DFT results

AgAu5Cd2 (I4/mmm, #139) by DFT-PBEsol (remark: without LO-TO splitting) => highest-frequency Γ mode without LO–TO splitting 159 1/cm
ordered Ba0.5Sr0.5PtGe3 (Amm2, #38), -1% uniaxial strain along [001] by PET-MAD-S 1.6 (machine-learned potential) (remark: without LO-TO splitting) => highest-frequency Γ mode without LO–TO splitting 217 1/cm
MgHg2MnTe4 (P-4m2, #115) by DFT-r2SCAN (remark: not the ground state; without LO-TO splitting) => highest-frequency Γ mode without LO–TO splitting 264 1/cm
BaSbO3 (R-3) by BEEF-vdW (remark: without LO-TO splitting) => highest-frequency Γ mode without LO–TO splitting 553 1/cm [measured: BaSbO3 (breathing-distorted cubic perovskite, Fm-3m): highest zone-centre phonon = 672 cm⁻¹ (powder, Raman scattering)]
MnFe2Pd3 (P4/mmm, #123), on the lattice of MnFe2Co3 by DFT-PBEsol (remark: without LO-TO splitting) => highest-frequency Γ mode without LO–TO splitting 323 1/cm
ordered NbOI0.5Br1.5 (P1, #1) by rVV10 (remark: without LO-TO splitting) => highest-frequency Γ mode without LO–TO splitting 435 1/cm
Ti2MoGa (Fm-3m, #225) by PET-OMAD-S (machine-learned potential) (remark: without LO-TO splitting) => highest-frequency Γ mode without LO–TO splitting 255 1/cm
Al6P2As3Sb (P-4m2) by DFT (LDA) (remark: without LO-TO splitting) => highest-frequency Γ mode without LO–TO splitting 441 1/cm
silver lanthanum double molybdate (LaAgMo2O8) (I-4, #82) by DFT-PBEsol (remark: without LO-TO splitting) => highest-frequency Γ mode without LO–TO splitting 874 1/cm
MgCd5Te6 (P3m1, #156) by DFT-PBEsol (remark: without LO-TO splitting) => highest-frequency Γ mode without LO–TO splitting 260 1/cm
In5GaSb5As (P3m1, #156) by MACE-MPA-0 (machine-learned potential) (remark: without LO-TO splitting) => highest-frequency Γ mode without LO–TO splitting 193 1/cm
SrGa2B2N (I4/mmm, #139), at 5 GPa by DFT-HSE06 (remark: without LO-TO splitting) => highest-frequency Γ mode without LO–TO splitting 1348 1/cm
MgLa2TiO6 (C2/m, #12), +2.4% uniaxial strain along [001], other dimensions held by DFT-PBEsol (remark: without LO-TO splitting) => highest-frequency Γ mode without LO–TO splitting 689 1/cm [measured: unstrained MgLa2TiO6 (P21/c): highest zone-centre phonon = 722.2 cm⁻¹ (powder, Raman)]
Au10CoNi (I4/mmm, #139) by DFT-PBEsol (remark: not the ground state; without LO-TO splitting) => highest-frequency Γ mode without LO–TO splitting 219 1/cm
RhCo3Zn4 (P4/mmm, #123) by PET-OMat-S (machine-learned potential) (remark: without LO-TO splitting) => highest-frequency Γ mode without LO–TO splitting 265 1/cm
Ca2Li3Ga (Cm, #8) by PET-OMat-S (machine-learned potential) (remark: without LO-TO splitting) => highest-frequency Γ mode without LO–TO splitting 319 1/cm
Zr2SnS5Se (P3m1, #156) by rVV10 (remark: without LO-TO splitting) => highest-frequency Γ mode without LO–TO splitting 330 1/cm
W3VCN (Imm2, #44), -1.5% biaxial strain in the (010) plane by PET-MAD-S 1.6 (machine-learned potential) (remark: without LO-TO splitting) => highest-frequency Γ mode without LO–TO splitting 770 1/cm
HgAl4As4Se (R3m, #160), on the lattice of HgGa4As4Se by DFT-r2SCAN (remark: without LO-TO splitting) => highest-frequency Γ mode without LO–TO splitting 395 1/cm
wurtzite gallium monophosphide (P63mc, #186), +1.5% biaxial strain in the (11-20) plane by DFT-r2SCAN (remark: without LO-TO splitting) => highest-frequency Γ mode without LO–TO splitting 361 1/cm [measured: unstrained GaP (F-43m): highest zone-centre phonon = 366 cm⁻¹ (300 K, infrared reflectivity)]
ordered CaTiSn0.5Si0.5O5 (C2, #5), +0.75% biaxial strain in the (010) plane by PET-OMAD-S (machine-learned potential) (remark: without LO-TO splitting) => highest-frequency Γ mode without LO–TO splitting 897 1/cm
InAuSn (I4/mmm) by DFT (LDA) (remark: without LO-TO splitting) => highest-frequency Γ mode without LO–TO splitting 172 1/cm
Ca4MgTe5 (Immm, #71), -1% biaxial strain in the (001) plane by DFT-r2SCAN (remark: without LO-TO splitting) => highest-frequency Γ mode without LO–TO splitting 215 1/cm
CuSc2O (R3m), +3% biaxial strain in the (0001) plane, other dimensions held by DFT-HSE06 (remark: without LO-TO splitting) => highest-frequency Γ mode without LO–TO splitting 306 1/cm
Ca2ScS3 (P-3m1, #164), on the lattice of Ca2YS3 by DFT-PBEsol (remark: without LO-TO splitting) => highest-frequency Γ mode without LO–TO splitting 293 1/cm
B1 magnesium selenide, +1.8% shear strain between [110] and [001] by DFT-HSE06 (remark: without LO-TO splitting) => highest-frequency Γ mode without LO–TO splitting 182 1/cm
ScBr2I (Cmcm, #63) by DFT-r2SCAN (remark: without LO-TO splitting) => highest-frequency Γ mode without LO–TO splitting 281 1/cm
SrAg2Se2 (P-3m1, #164) by vdW-DF2 (remark: without LO-TO splitting) => highest-frequency Γ mode without LO–TO splitting 142 1/cm
Sr2CuO3 (Immm) by PET-OMAD-S (machine-learned potential) (remark: without LO-TO splitting) => highest-frequency Γ mode without LO–TO splitting 523 1/cm
ordered In0.625Al0.375Sb (Cm, #8) by DFT-PBEsol (remark: without LO-TO splitting) => highest-frequency Γ mode without LO–TO splitting 306 1/cm
Ca3As2P (P-62m, #189), +1.5% uniaxial strain along [0001] by DFT-PBEsol (remark: without LO-TO splitting) => highest-frequency Γ mode without LO–TO splitting 398 1/cm
NaRa2O6Cl (Fm-3m, #225) by r²SCAN+D3(BJ) (remark: without LO-TO splitting) => highest-frequency Γ mode without LO–TO splitting 639 1/cm